First-principles data

Task: estimate the r2SCAN meta-GGA result for ZrHf2SiO8 (Pmm2).
Answer: calculated band gap 2.3 eV

Task: estimate the r2SCAN+D3(BJ) result for alpha-gallium(III) phosphate (P3121).
Answer: calculated band gap 5.1 eV
Experimentally, GaPO4 (P3121) has a band gap of 7.1 eV.

Q: What does GW (G0W0 from PBEsol) give for HfSi3O8 (Cmmm)?
A: The calculated band gap is 5.6 eV.

Task: estimate the DFT (PBEsol) result for Y3In4AlN8 (C222) (+4.5% uniaxial strain along [100], other dimensions held).
Answer: calculated band gap 0.7 eV

Q: What does BLYP give for M'-YTaO4 (P2/c) (at 7.5 GPa)?
A: The calculated band gap is 3.9 eV.
Measurements on YTaO4 (P2/c) find an optical gap of 5.1 eV (at an unstated temperature, from absorption and luminescence, on a powder).

Task: estimate the HSE06 hybrid DFT result for HfSi2O6 (C2/c).
Answer: calculated band gap 7.3 eV

Task: estimate the GW (G0W0 from PBE) result for NaCl-type sodium hydride.
Answer: calculated band gap 6.1 eV

Task: estimate the DFT-LDA result for Hg2NF (R3m).
Answer: calculated band gap 0.0 eV

Q: What does DFT (PBE) give for CrTiCN (P4/mmm) (remark: not the ground state)?
A: The calculated band gap is 0.0 eV.

Task: estimate the r2SCAN+rVV10 result for InGaSSe (P-6m2) (-2% biaxial strain in the (0001) plane).
Answer: calculated band gap 1.4 eV

Task: estimate the DFT-LDA result for zirconium orthogermanate (P4/nbm).
Answer: calculated band gap 3.4 eV

Task: estimate the DFT-LDA result for AlTiN (P31m).
Answer: calculated band gap 0.0 eV

Task: estimate the r2SCAN meta-GGA result for Nb5Ta3N8 (P3m1) (biaxially strained by -2.4% in the (0001) plane).
Answer: calculated band gap 0.0 eV

Task: estimate the DFT (PBEsol) result for Tl2Ga2SeTe3 (Cmmm) (remark: doubtful: the gap is so narrow that the bands may be crossed or inverted).
Answer: calculated band gap 0.1 eV

Q: What does GW (G0W0 from PBE) give for trimagnesium diphosphide (Pn-3m) (biaxially strained by +1.5% in the (111) plane)?
A: The calculated band gap is 1.5 eV.
Measurements on unstrained Mg3P2 (Ia-3) find a band gap of 1.6 eV (approximate value).

Task: estimate the HSE06@PBE result for Mo2Se3Te (P3m1) (-2.25% biaxial strain in (0001), no Poisson relaxation).
Answer: calculated band gap 1.0 eV
When Mo2Se3Te (alloy, P63/mmc) is measured, the optical gap is 1.42 eV (1 layer, photoluminescence peak).

Q: What does PBE+D3(BJ) give for GaCuAsCl (I212121) (at p = 2 GPa)?
A: The calculated band gap is 0.3 eV.

Q: What does DFT (PBE) give for A15 V3Si (Pm-3n) (-3% biaxial strain in the (111) plane)?
A: The calculated band gap is 0.0 eV.
Experimentally, unstrained V3Si (Pm-3n) has a band gap of 0 eV (a metal, no gap).

Task: estimate the WC result for GaAgCs2Cl6 (P4/mmm).
Answer: calculated band gap 0.0 eV

Q: What does PBE0@PBE give for NbN (I41md) (-1.5% biaxial strain in the (001) plane)?
A: The calculated band gap is 1.4 eV.
Measurements on unstrained NbN (δ, cubic, Fm-3m) find a band gap of 0 eV (a metal, no gap).

Task: estimate the HSE06@PBE result for W2S3Se (P3m1).
Answer: calculated band gap 1.4 eV

Task: estimate the DFT (PBEsol) result for HfGe2SiO8 (Pmmm) (at p = 7.5 GPa).
Answer: calculated band gap 1.7 eV

Q: What does DFT-LDA give for SnAuNi2 (Pm-3m)?
A: The calculated band gap is 0.0 eV.

Task: estimate the DFT (PBE) result for NbHfPb2O6 (P4/mmm) (-1% strain applied along the [001] axis).
Answer: calculated band gap 0.0 eV